Computed values

Formula, Symmetry, Case, Functional, Remark, Result, lab value
InGa2BP3Sb, #38, -, DFT (PBEsol), -, hole mass (harmonic mean over directions) 0.174 m_e; shear modulus (Hill average) 48.27 GPa; Young's modulus (Hill average) 120.5 GPa; highest zone-centre vibration of the computed cell 611.9 cm⁻¹; energy of mixing from In3BP3Sb and Ga3BP3Sb in the Amm2 structure 0.953 meV/atom; Poisson's ratio (Hill average) 0.248, -
AuInPd2, #99, -, HSE06 hybrid DFT, -, volume 17.1 Å³/atom, -
La2In2O2Se3S, #26, -, TASK, -, mean electron mass 0.43 m_e, -
Hf2SnN MAX phase, -, -, MACE-MPA-0 (machine-learned potential), -, energy of formation -1.05 eV/atom, -
Zr2CoNi, P21/m, "+1% biaxial strain in the (001) plane, other dimensions held", SCAN+rVV10, -, density of states within about 0.2 eV of the Fermi level 0.827 states/eV per atom, -
ScGaCO, R-3m, on the lattice of ScAlCO, HSE06 hybrid DFT, -, calculated smallest direct gap 2.393 eV, -
SrZn2P2, #164, -, revTPSS, -, calculated band gap 0.78 eV, "optical gap = 1.7 eV (an indirect gap, at an unstated temperature, from a diffuse-reflectance Tauc plot, on a powder)"
Ga3P2Sb, #119, "+2.4% biaxial strain in the (001) plane, other dimensions held", HSE03, -, calculated band gap 0.89 eV, "Ga3P2Sb (alloy, F-43m): band gap = 1.65 eV (film)"
Ta3Ru4Cu, #47, -, HSE06 hybrid DFT, -, bulk modulus 264 GPa, -
Zn3CuO4, #221, -, HSE06+D3(BJ), -, volume 9.4 Å³/atom, -
ordered Zn0.4Cd0.6Te, #119, -, r²SCAN+D3(BJ), without LO-TO splitting, top optical phonon 187 cm-1, -
NaPbCl3, #6, -, SevenNet-0 (machine-learned potential), -, shear modulus (Hill average) 3.33 GPa; Young's modulus (Hill average) 9.34 GPa; Poisson's ratio (Hill average) 0.403; longitudinal speed of sound in a polycrystal 2.531 km/s; transverse speed of sound in a polycrystal 1.021 km/s; elastic Debye temperature 105.2 K, -